According to r2SCAN, corrected for spin-orbit coupling, Tl2Hg3S4 (No. 15) has a ΔHf of -0.29 eV per atom.
When IrGe (Pnma) is measured, the formation enthalpy is -66.2 kJ/mol (by direct synthesis calorimetry). According to AM05, IrGe (No. 62) has a ΔHf of -0.32 eV per atom.